Relaxed structures from a DFT study of Al on Nb's site in Nb2O5 (C2/c)

They can include metastable forms and reference structures, such as a clean host or a free molecule. Learned potentials proposed many of the starting structures, and made any amorphous part.

A periodic cell (AlNb19O50), relaxed in r2SCAN with forces of up to 0.26 eV/Å left:
70
Lattice="6.3972 -7.3394 0.0298 -7.8231 -2.4465 5.3619 -4.9713 -7.3394 -5.4214" pbc="T T T"
Nb -0.551 -13.633 -4.065
Nb -3.508 -11.069 -4.092
O -5.23 -6.912 -3.962
Al -3.54 -6.159 -3.84
O -1.691 -15.02 -3.364
O -1.786 -10.103 -3.369
O -4.287 -9.55 -2.897
O 2.146 -12.016 -2.827
O -0.668 -12.436 -2.63
O -7.085 -10.047 -2.548
O -0.687 -7.577 -2.514
O -3.267 -11.931 -2.069
O -3.239 -6.98 -2.083
O 3.149 -9.416 -1.997
O -6.048 -12.607 -1.465
Nb -4.273 -13.399 -1.357
Nb -1.388 -11.006 -1.405
Nb 2.145 -11.001 -1.353
Nb -7.807 -8.525 -1.388
Nb -4.242 -8.522 -1.403
Nb -1.444 -6.06 -1.377
O 0.356 -10.243 -1.311
O -6.052 -7.78 -1.349
Nb 2.144 -6.058 -1.307
O 0.365 -5.333 -1.348
O -2.637 -14.432 -0.661
O -8.847 -11.969 -0.687
O -2.468 -9.453 -0.732
O -2.453 -4.521 -0.679
O 4.033 -6.926 -0.65
O -4.996 -10.043 -0.195
O -4.977 -5.151 -0.151
O 1.389 -2.687 -0.161
O -5.563 -14.864 -0.088
O 1.49 -7.547 -0.105
O -6.97 -14.51 0.018
O -1.486 -12.049 0.097
O -7.798 -9.514 0.132
O -1.441 -7.065 0.131
O -1.422 -2.152 0.164
O -10.374 -10.041 0.613
O 2.662 -5.126 0.627
O -4.011 -12.609 0.668
O -3.955 -7.682 0.669
O -3.928 -2.797 0.701
O -6.835 -11.725 1.308
Nb -5.06 -11.054 1.32
Nb -8.668 -10.959 1.301
O -0.36 -9.333 1.283
Nb -2.181 -8.636 1.295
O -6.799 -6.889 1.302
Nb -8.627 -6.206 1.307
O -0.334 -4.443 1.307
Nb -2.107 -3.688 1.331
Nb 1.407 -8.633 1.383
Nb -5.027 -6.164 1.36
O -9.671 -7.719 1.92
O -3.182 -10.158 1.983
O -3.112 -5.257 2.042
O -5.672 -9.509 2.531
O 0.678 -7.127 2.577
O -5.659 -4.644 2.566
O -2.118 -7.617 2.806
O -8.558 -5.197 2.83
O -4.641 -2.105 3.341
O -4.606 -6.989 3.372
Nb -2.815 -6.039 3.939
Nb -2.877 -10.984 3.992
O -1.093 -10.238 3.966
Nb -5.72 -3.573 4.084

A periodic cell (AlNb47O120), relaxed in r2SCAN with forces of up to 0.11 eV/Å left:
168
Lattice="-12.7944 0 -0.0595 -3.5454 7.3394 -10.813 -3.5454 -7.3394 -10.813" pbc="T T T"
O -17.483 -0.217 -20.99
O -7.359 0.442 -20.142
O -10.191 -0.356 -19.589
O -12.757 0.307 -19.115
O -15.64 -0.253 -18.761
O -11.78 -2.06 -18.27
O -18.174 0.383 -18.338
O -14.589 2.018 -17.651
Nb -9.966 -1.154 -17.572
Nb -6.387 -1.144 -17.589
Nb -16.376 1.3 -17.647
Nb -12.791 1.309 -17.585
O -8.184 -0.446 -17.522
O -17.39 -2.057 -16.961
O -10.999 0.37 -16.917
O -17.384 2.827 -16.949
O -7.084 -2.703 -16.377
O -13.525 -0.246 -16.441
O -7.117 2.18 -16.384
O -16.366 0.315 -16.101
O -9.947 2.708 -16.072
O -9.962 -2.159 -16.041
O -12.479 -2.786 -15.565
O -6.084 -0.353 -15.521
O -12.491 2.113 -15.548
O -8.877 -4.421 -14.881
Nb -10.668 -3.693 -14.9
Nb -7.092 -3.714 -14.873
O -15.286 -1.958 -14.939
Nb -17.056 -1.206 -14.942
Nb -13.494 -1.24 -14.919
O -8.905 0.47 -14.854
Nb -10.692 1.22 -14.875
Nb -7.12 1.186 -14.861
O -15.293 2.908 -14.904
Nb -17.082 3.636 -14.909
Nb -13.526 3.677 -14.866
O -5.241 -2.804 -14.162
O -11.703 -0.355 -14.222
O -5.305 2.091 -14.193
O -11.69 4.546 -14.225
O -14.247 -4.635 -13.704
O -7.78 -2.181 -13.688
O -14.221 0.282 -13.737
O -7.821 2.727 -13.687
O -14.218 5.19 -13.691
O -17.023 -5.157 -13.449
O -10.678 -2.719 -13.357
O -17.055 -0.249 -13.398
O -17.058 4.616 -13.365
O -10.676 2.193 -13.34
O -13.222 -2.104 -12.872
O -6.725 -4.531 -12.826
O -6.781 0.338 -12.817
O -13.191 2.813 -12.844
O -6.8 5.276 -12.808
Nb -4.925 -3.597 -12.264
O -15.992 -2.811 -12.293
Nb -11.355 -6.079 -12.226
O -9.578 -5.313 -12.182
Nb -14.21 -3.61 -12.196
Nb -11.385 -1.183 -12.189
Nb -7.811 -1.194 -12.154
O -9.591 -0.476 -12.175
Nb -14.215 1.264 -12.201
Nb -5 1.284 -12.152
O -16 1.991 -12.204
Nb -11.41 3.749 -12.168
Nb -7.83 3.726 -12.161
O -9.609 4.454 -12.172
Nb -14.247 6.24 -12.16
Nb -4.998 6.151 -12.166
Nb -7.788 -6.053 -12.141
O -12.561 -4.615 -11.51
O -5.984 -2.188 -11.464
O -12.404 0.357 -11.537
O -6.018 2.816 -11.498
O -12.43 5.29 -11.536
O -8.538 -2.716 -11.009
O -14.918 -0.279 -11.041
O -8.533 2.167 -11.012
O -14.949 4.66 -11.018
O -8.464 7.138 -10.954
O -15.495 -5.064 -10.911
O -4.123 -4.728 -10.762
O -11.348 -7.014 -10.676
O -11.423 -2.224 -10.696
O -11.389 2.739 -10.652
O -4.977 0.255 -10.644
O -5.001 5.199 -10.612
O -7.295 -5.123 -10.191
O -13.92 -2.825 -10.169
O -13.909 2.092 -10.163
O -7.486 -0.368 -10.142
O -7.531 4.545 -10.118
Nb -5.539 -6.288 -9.46
O -10.3 -4.444 -9.521
Nb -12.127 -3.775 -9.491
Nb -8.5 -3.741 -9.497
Nb -14.913 -1.267 -9.502
O -10.312 0.459 -9.498
Nb -12.099 1.191 -9.494
Nb -8.523 1.176 -9.479
O -3.939 2.917 -9.469
Nb -14.945 3.631 -9.514
O -10.374 5.445 -9.542
Nb -8.608 6.07 -9.451
Nb -12.256 6.186 -9.524
O -3.901 -1.996 -9.449
Nb -5.681 -1.254 -9.441
Nb -5.727 3.655 -9.447
Al -14.924 -6.14 -9.283
O -13.216 -5.267 -8.883
O -6.723 -2.771 -8.801
O -13.111 -0.362 -8.849
O -6.727 2.088 -8.813
O -13.15 4.57 -8.839
O -2.831 -4.663 -8.254
O -9.23 -2.183 -8.338
O -2.849 0.289 -8.299
O -9.248 2.729 -8.321
O -2.882 5.159 -8.265
O -5.645 -5.108 -8.011
O -12.107 -2.755 -7.975
O -12.099 2.185 -7.968
O -5.669 -0.26 -7.919
O -5.706 4.609 -7.899
O -8.216 -4.524 -7.46
O -14.607 -2.079 -7.482
O -14.62 2.822 -7.473
O -8.206 0.359 -7.447
Nb -6.363 -3.66 -6.814
Nb -2.837 -3.643 -6.784
O -4.62 -2.872 -6.752
Nb -12.797 -1.194 -6.812
Nb -9.212 -1.209 -6.803
O -11.01 -0.481 -6.818
Nb -6.414 1.28 -6.767
Nb -2.843 1.276 -6.766
O -4.627 2.007 -6.763
Nb -12.82 3.742 -6.813
Nb -9.251 3.718 -6.788
O -11.027 4.453 -6.807
O -13.828 0.362 -6.168
O -7.425 -2.096 -6.115
O -7.438 2.824 -6.12
O -9.965 -2.71 -5.61
O -3.564 -0.255 -5.589
O -9.964 2.197 -5.618
O -12.803 -2.164 -5.265
O -12.806 2.74 -5.291
O -6.401 0.293 -5.235
O -8.923 -0.341 -4.754
O -2.533 -2.789 -4.685
O -2.524 2.096 -4.724
Nb -7.126 -1.273 -4.099
Nb -3.551 -1.249 -4.062
O -11.727 0.449 -4.136
Nb -13.512 1.166 -4.146
Nb -9.95 1.185 -4.094
O -5.341 -1.976 -4.049
O -1.752 -0.352 -3.392
O -8.156 2.117 -3.428
O -4.242 0.294 -2.859
O -7.124 -0.258 -2.555
O -9.643 0.383 -2.07
O -12.484 -0.414 -1.436
O -2.377 0.434 -0.66

A periodic cell (AlNb47O120, charge -1, atomic moments summing to 0.8 μB), relaxed in r2SCAN with forces of up to 0.16 eV/Å left:
168
Lattice="-12.7944 0 -0.0595 -3.5454 7.3394 -10.813 -3.5454 -7.3394 -10.813" pbc="T T T"
O -17.464 -0.273 -20.947
O -7.312 0.526 -20.241
O -10.211 -0.388 -19.633
O -12.776 0.255 -19.12
O -15.603 -0.303 -18.767
O -18.162 0.383 -18.377
O -11.728 -2.101 -18.236
Nb -16.353 1.257 -17.658
Nb -9.939 -1.189 -17.575
Nb -6.356 -1.148 -17.612
O -8.155 -0.464 -17.582
Nb -12.785 1.225 -17.573
O -14.566 1.973 -17.612
O -17.376 -2.087 -16.99
O -17.371 2.795 -16.972
O -10.961 0.341 -16.923
O -7.097 -2.722 -16.432
O -13.474 -0.3 -16.39
O -7.099 2.15 -16.417
O -16.373 0.267 -16.117
O -9.931 -2.184 -16.042
O -9.945 2.695 -16.038
O -12.456 -2.841 -15.556
O -6.078 -0.369 -15.553
O -12.466 2.067 -15.545
O -8.867 -4.462 -14.893
Nb -10.647 -3.73 -14.887
Nb -7.092 -3.695 -14.901
O -15.29 -2.007 -14.943
Nb -17.063 -1.264 -14.939
Nb -13.492 -1.331 -14.855
O -8.879 0.438 -14.874
Nb -10.67 1.153 -14.861
Nb -7.097 1.168 -14.882
O -15.283 2.88 -14.919
Nb -17.072 3.61 -14.932
Nb -13.498 3.603 -14.904
O -5.287 -2.81 -14.219
O -11.688 -0.379 -14.237
O -5.297 2.066 -14.216
O -11.697 4.513 -14.227
O -14.183 -4.663 -13.73
O -7.814 -2.187 -13.719
O -14.219 0.255 -13.732
O -7.818 2.716 -13.717
O -14.222 5.152 -13.744
O -17.052 -5.173 -13.394
O -17.057 -0.284 -13.402
O -17.054 4.58 -13.383
O -10.63 -2.772 -13.346
O -10.666 2.153 -13.338
O -13.17 -2.111 -12.864
O -13.191 2.798 -12.855
O -6.779 -4.54 -12.844
O -6.801 0.348 -12.833
O -6.783 5.236 -12.831
Nb -11.364 -6.073 -12.219
Nb -7.762 -6.073 -12.167
O -9.58 -5.393 -12.159
Nb -4.981 -3.6 -12.17
O -15.992 -2.901 -12.206
Nb -11.489 -1.272 -12.18
Nb -7.88 -1.187 -12.182
O -9.641 -0.505 -12.222
Nb -14.218 1.248 -12.207
Nb -5.002 1.241 -12.166
O -16.003 1.973 -12.221
Nb -11.392 3.706 -12.19
Nb -7.814 3.696 -12.181
O -9.6 4.418 -12.184
Nb -4.976 6.126 -12.175
Nb -14.215 6.163 -12.232
Nb -14.306 -3.871 -12.047
O -12.342 -4.538 -11.538
O -6.003 -2.083 -11.51
O -12.406 0.354 -11.523
O -6.005 2.792 -11.518
O -12.407 5.248 -11.522
O -14.881 -5.247 -10.967
O -8.52 -2.742 -11.01
O -14.924 -0.278 -11.031
O -8.524 2.153 -11.02
O -14.908 4.685 -11.001
O -8.52 7.033 -11.028
O -11.492 -7.081 -10.66
O -11.372 2.721 -10.655
O -4.979 -4.613 -10.641
O -11.374 -2.186 -10.612
O -4.982 0.267 -10.628
O -4.96 5.157 -10.63
O -13.885 -2.823 -10.161
O -13.895 2.094 -10.173
O -7.501 -5.278 -10.149
O -7.509 -0.375 -10.148
O -7.479 4.512 -10.14
Nb -5.499 -6.201 -9.487
O -10.3 -4.47 -9.472
Nb -12.087 -3.768 -9.472
Nb -8.494 -3.771 -9.492
O -3.909 -1.997 -9.459
Nb -14.91 -1.29 -9.511
Nb -5.702 -1.293 -9.476
O -10.301 0.452 -9.483
Nb -12.086 1.161 -9.51
Nb -8.511 1.167 -9.482
O -3.896 2.893 -9.484
Nb -14.913 3.62 -9.504
Nb -5.691 3.614 -9.465
O -10.248 5.338 -9.464
Nb -12.008 6.038 -9.484
Nb -8.432 6.102 -9.475
Al -14.869 -6.06 -9.316
O -13.143 -5.297 -8.871
O -13.107 4.54 -8.854
O -6.726 -2.824 -8.817
O -13.105 -0.375 -8.847
O -6.709 2.068 -8.823
O -2.8 -4.619 -8.322
O -9.238 -2.191 -8.319
O -2.834 0.271 -8.297
O -9.225 2.722 -8.332
O -2.85 5.16 -8.298
O -12.095 2.166 -7.979
O -5.671 -5.186 -7.943
O -12.099 -2.766 -7.943
O -5.697 -0.294 -7.947
O -5.675 4.586 -7.927
O -14.609 -2.085 -7.475
O -14.606 2.809 -7.487
O -8.223 -4.565 -7.429
O -8.207 0.348 -7.448
Nb -6.393 -3.693 -6.781
Nb -2.832 -3.659 -6.801
O -4.624 -2.925 -6.771
Nb -12.795 -1.199 -6.802
Nb -9.209 -1.217 -6.793
O -11.01 -0.489 -6.799
Nb -6.401 1.241 -6.773
Nb -2.827 1.251 -6.762
O -4.616 1.973 -6.781
Nb -12.795 3.702 -6.806
Nb -9.218 3.702 -6.794
O -11.008 4.425 -6.809
O -13.82 0.354 -6.161
O -7.43 -2.118 -6.121
O -7.421 2.785 -6.127
O -9.955 -2.747 -5.618
O -3.555 -0.284 -5.599
O -9.943 2.155 -5.647
O -12.798 -2.182 -5.263
O -12.792 2.719 -5.277
O -6.391 0.259 -5.239
O -2.527 -2.821 -4.708
O -8.915 -0.369 -4.732
O -2.517 2.083 -4.727
O -5.341 -2.001 -4.07
Nb -7.139 -1.28 -4.08
Nb -3.557 -1.284 -4.071
O -11.736 0.445 -4.122
Nb -13.528 1.171 -4.103
Nb -9.963 1.195 -4.095
O -1.74 -0.381 -3.399
O -8.116 2.046 -3.407
O -4.237 0.258 -2.881
O -7.105 -0.313 -2.531
O -9.628 0.333 -2.054
O -12.454 -0.469 -1.451
O -2.431 0.346 -0.674

A periodic cell (AlNb19O50), relaxed in HSE06 with forces of up to 0.31 eV/Å left:
70
Lattice="6.3972 -7.3394 0.0298 -7.8231 -2.4465 5.3619 -4.9713 -7.3394 -5.4214" pbc="T T T"
Nb -0.581 -13.62 -4.059
Nb -3.488 -11.053 -4.079
O -5.288 -6.869 -3.94
Al -3.559 -6.156 -3.834
O -1.771 -10.088 -3.377
O -1.688 -15.004 -3.348
O -4.249 -9.552 -2.827
O -0.713 -12.436 -2.667
O 2.154 -12.02 -2.742
O -7.119 -10.033 -2.619
O -0.738 -7.562 -2.592
O -3.279 -11.948 -2.078
O -3.253 -7.006 -2.083
O 3.149 -9.449 -1.999
O -6.036 -12.669 -1.486
Nb -4.245 -13.396 -1.358
Nb -1.395 -11.015 -1.419
Nb -7.825 -8.531 -1.411
Nb -4.226 -8.533 -1.381
Nb -1.457 -6.068 -1.396
O 0.364 -5.434 -1.352
Nb 2.163 -11.006 -1.319
O 0.357 -10.342 -1.31
O -6.057 -7.892 -1.347
Nb 2.157 -6.062 -1.285
O -2.617 -14.425 -0.663
O -8.797 -12.011 -0.696
O -2.46 -9.473 -0.727
O -2.446 -4.547 -0.675
O 4.034 -6.961 -0.625
O -5.576 -14.844 -0.062
O -4.959 -10.033 -0.121
O 1.517 -7.542 -0.051
O -4.937 -5.141 -0.066
O 1.445 -2.676 -0.103
O -6.994 -14.529 -0.032
O -1.512 -12.04 0.038
O -7.849 -9.533 0.054
O -1.476 -7.077 0.052
O -1.454 -2.169 0.093
O -10.358 -10.066 0.596
O 2.598 -5.127 0.631
O -4.013 -12.586 0.653
O -3.961 -7.662 0.673
O -3.934 -2.761 0.702
O -6.812 -11.623 1.313
Nb -8.675 -10.961 1.277
Nb -5.041 -11.043 1.341
O -0.355 -9.232 1.286
Nb -2.195 -8.627 1.28
O -6.8 -6.792 1.306
Nb -8.644 -6.187 1.287
O -0.334 -4.325 1.306
Nb -2.119 -3.677 1.316
Nb 1.416 -8.616 1.392
Nb -5.021 -6.167 1.383
O -9.658 -7.679 1.919
O -3.161 -10.122 1.998
O -3.092 -5.233 2.053
O -5.629 -9.524 2.608
O 0.719 -7.122 2.628
O -5.621 -4.667 2.627
O -2.131 -7.595 2.727
O -8.604 -5.177 2.758
O -4.661 -2.126 3.338
O -4.592 -7.022 3.384
Nb -2.796 -6.025 3.899
Nb -2.897 -10.985 3.983
O -1.086 -10.345 3.978
Nb -5.713 -3.588 4.082

A periodic cell (AlNb19O50), relaxed in DD-RSH-CAM with forces of up to 0.19 eV/Å left:
70
Lattice="6.3972 -7.3394 0.0298 -7.8231 -2.4465 5.3619 -4.9713 -7.3394 -5.4214" pbc="T T T"
Nb -0.582 -13.62 -4.059
Nb -3.48 -11.043 -4.076
O -5.298 -6.846 -3.929
Al -3.577 -6.141 -3.818
O -1.77 -10.08 -3.376
O -1.683 -14.995 -3.338
O -4.234 -9.556 -2.81
O -0.731 -12.428 -2.689
O 2.16 -12.022 -2.721
O -7.134 -10.025 -2.637
O -0.762 -7.554 -2.616
O -3.283 -11.955 -2.088
O -3.261 -7.009 -2.097
O 3.149 -9.459 -2.004
O -6.025 -12.701 -1.485
Nb -4.235 -13.398 -1.358
Nb -1.394 -11.019 -1.426
Nb -7.831 -8.542 -1.419
Nb -4.219 -8.539 -1.377
Nb -1.462 -6.075 -1.408
O 0.362 -5.474 -1.357
Nb 2.17 -11.013 -1.307
O 0.358 -10.379 -1.305
O -6.058 -7.934 -1.343
Nb 2.16 -6.069 -1.274
O -2.611 -14.428 -0.659
O -8.776 -12.03 -0.688
O -2.459 -9.477 -0.726
O -2.446 -4.556 -0.671
O 4.039 -6.97 -0.611
O -4.941 -10.025 -0.101
O 1.469 -2.672 -0.091
O -5.592 -14.845 -0.044
O -6.985 -14.539 -0.044
O -1.527 -12.042 0.015
O -7.869 -9.542 0.033
O 1.532 -7.538 -0.031
O -1.494 -7.083 0.027
O -4.919 -5.133 -0.039
O -1.47 -2.176 0.07
O -4.015 -12.582 0.644
O -10.355 -10.07 0.586
O 2.579 -5.125 0.627
O -3.962 -7.652 0.671
O -3.937 -2.75 0.699
O -6.807 -11.583 1.315
Nb -8.681 -10.954 1.264
Nb -5.041 -11.033 1.348
O -0.357 -9.197 1.282
Nb -2.202 -8.618 1.274
O -6.8 -6.753 1.305
Nb -8.655 -6.179 1.278
O -0.334 -4.279 1.305
Nb -2.122 -3.667 1.307
Nb 1.414 -8.61 1.397
Nb -5.022 -6.161 1.396
O -9.662 -7.668 1.921
O -3.157 -10.109 2.006
O -3.075 -5.223 2.067
O -5.608 -9.534 2.631
O 0.738 -7.131 2.646
O -5.598 -4.676 2.649
O -2.136 -7.591 2.707
O -8.622 -5.165 2.734
O -4.667 -2.136 3.334
O -4.592 -7.036 3.386
Nb -2.784 -6.03 3.894
Nb -2.905 -10.989 3.975
O -1.087 -10.383 3.976
Nb -5.715 -3.594 4.087

A periodic cell (AlNb19O50), relaxed in DD-RSH-CAM with forces of up to 0.26 eV/Å left:
70
Lattice="6.3972 -7.3394 0.0298 -7.8231 -2.4465 5.3619 -4.9713 -7.3394 -5.4214" pbc="T T T"
Nb -0.582 -13.528 -4.078
Nb -3.516 -11.051 -4.058
O -5.259 -6.676 -4.016
Al -3.532 -6.029 -3.742
O -1.705 -15.03 -3.357
O -1.737 -10.087 -3.404
O 2.188 -11.934 -2.777
O -4.234 -9.516 -2.817
O -0.768 -12.468 -2.632
O -7.167 -10.069 -2.62
O -0.739 -7.599 -2.615
O -3.266 -11.898 -2.057
O -3.271 -6.976 -2.112
O 3.175 -9.444 -1.988
Nb -4.221 -13.425 -1.353
Nb -1.446 -11.021 -1.404
Nb -7.841 -8.556 -1.423
Nb -4.207 -8.517 -1.38
Nb -1.447 -6.071 -1.41
O 0.355 -5.482 -1.365
O -6.032 -12.913 -1.327
Nb 2.143 -10.961 -1.323
O 0.344 -10.365 -1.35
O -6.067 -7.967 -1.35
Nb 2.156 -6.084 -1.304
O -2.51 -14.404 -0.676
O -8.828 -11.925 -0.727
O -2.468 -9.464 -0.721
O -2.431 -4.569 -0.694
O 3.975 -7.011 -0.628
O -4.934 -10.037 -0.13
O 1.492 -7.587 -0.09
O -4.924 -5.141 -0.132
O -4.858 -14.991 -0.048
O -1.5 -7.1 0.04
O 1.486 -2.598 -0.049
O -7.879 -14.439 0.056
O -1.489 -12.008 0.053
O -7.976 -9.564 0.064
O -1.459 -2.183 0.102
O -3.966 -7.653 0.646
O -3.932 -12.539 0.665
O -10.383 -10.044 0.657
O 2.394 -5.175 0.655
O -3.94 -2.759 0.671
Nb -8.471 -11.075 1.312
Nb -4.894 -11.005 1.338
O -0.339 -9.176 1.34
Nb -2.133 -8.588 1.29
O -6.77 -6.75 1.291
Nb -8.589 -6.18 1.303
Nb -4.964 -6.157 1.316
O -0.357 -4.288 1.336
Nb -2.167 -3.709 1.317
O -6.707 -11.658 1.351
Nb 1.477 -8.568 1.386
O -3.149 -10.106 1.984
O -9.586 -7.681 1.975
O -3.159 -5.219 1.992
O -5.616 -9.529 2.595
O 0.772 -7.074 2.594
O -5.656 -4.662 2.555
O -2.191 -7.59 2.749
O -8.593 -5.169 2.754
O -4.661 -7.017 3.355
O -4.682 -2.143 3.354
Nb -2.89 -10.997 4.021
O -1.086 -10.386 3.982
Nb -2.909 -6.104 4.01
Nb -5.704 -3.655 3.998
